Computed values

TASK run on C₁₇H₂₂B₁₀ (P1̄), 0.5 GPa (remark: doubtful) finished: hole conductivity effective mass (directional harmonic mean) = 5.509 m_0
r2SCAN+D3(BJ) run on C₅H₅BO₄ (P2₁/c), -1.2% biaxial strain parallel to (001) finished: atomic volume = 9.3 Å³ per atom; vs experiment: unstrained C5H5BO4 (P21/c): volume = 9.85 Å³/atom (100 K, diffraction)